Formula	Symmetry	Case	Theory	Calculated VBM–CBM gap [eV]	expt.
SrCaZr2O6	Imm2	at 20 GPa	DFT-PBE	3.86	-
In₂Ge₂O₇	#227	+2.4% biaxial strain in the (001) plane	DFT-PBEsol	0.89	unstrained In2Ge2O7 (C2/m): band gap = 4.43 eV
La₆ZnAlC₂	#123	-	DFT (LDA)	0.00	-
Ca₂ZrSnO₆	#25	-	DFT-PBEsol	2.65	-
LaAl₃O₆	#146	-	HSE06@PBE	6.33	-
orthorhombic SrZrO₃	#62	-0.75% uniaxial strain along [010]	HSEsol	5.34	-
Ga₂PAs	#156	+3% biaxial strain in the (0001) plane, other dimensions held	WC+SOC	0.37	unstrained Ga2PAs (alloy, F-43m): band gap = 2.0 eV (300 K)
CdZnO₂	#156	+2% uniaxial strain along [0001]	DFT-PBE	0.00	-
Ge₂CO₂	#119	-	GW (G0W0 from PBEsol)	2.84	-
Pb₂ZrTiO₆	#123	-	DFT-PBE	1.69	-
InAlSb₂	#26	-	r²SCAN0	2.16	-
MgZnSe₂	#156	P3m1 order with 12% unlike pairs	DFT-PBE	1.48	-
WS₂	#194	on the lattice of WSe2	DFT (LDA)	0.65	unstrained WS2 (2H, P63/mmc): band gap = 1.4 eV (bulk, indirect)
Co5Ni3SiGe3	P3m1	at 8 GPa	DFT-PBEsol	0.00	-
w-BN	#186	-	DFT-r2SCAN	5.77	BN (phase not stated): band gap = 6.4 eV (300 K, indirect)
PbZnNCl	#156	-	HSE06@PBE	2.07	-